Simulation summary

With DFT-r2SCAN, we obtain for Li4CeY3S8 in No. 166 a V/N of 21 Å^3/atom.

With DFT-r2SCAN, we obtain for RbAg2VO4 in I-42m a V/N of 16 Å^3/atom.

Calculations on ZnGa7 in No. 225 with DFT-r2SCAN yield a V/N of 17 Å^3/atom.

Calculations on Cu2BeGeS4 in No. 121 with DFT-r2SCAN yield a V/N of 17 Å^3/atom.

With r2SCAN+rVV10, we obtain for PaBrCl4 in No. 58 a V/N of 36 Å^3/atom.

Calculations on NaCaUCl6 in P-31c with r2SCAN+U yield a V/N of 29 Å^3/atom.

With DFT-r2SCAN, we obtain for HfZr8Co2 in P-1 a V/N of 21 Å^3/atom.

Calculations on K3LiV2Cl9 in C2/m with r2SCAN+U yield a V/N of 24 Å^3/atom.

With DFT-r2SCAN, we obtain for K3Na3ZnF8 in R-3m a V/N of 16 Å^3/atom.

Calculations on Pb4O(BO3)(PO4) in P21/c with DFT-r2SCAN yield a V/N of 15 Å^3/atom. Experimentally, Pb4O(BO3)(PO4) (P21/c) has a volume of 15.17 Å³/atom (296 K, diffraction).

Calculations on BaRh3P2 in No. 12 with DFT-r2SCAN yield a V/N of 19 Å^3/atom.

With r2SCAN+rVV10, we obtain for Cs2GeOS2 in C2/m a V/N of 30 Å^3/atom.